Calculated properties

cubic PbHfO3 (Pm-3m) by HSE06@PBE -> calculated electronic band gap 3.52 eV; vs observed: PbHfO3 (perovskite, Pbam): band gap 3.4 eV (optical measurement)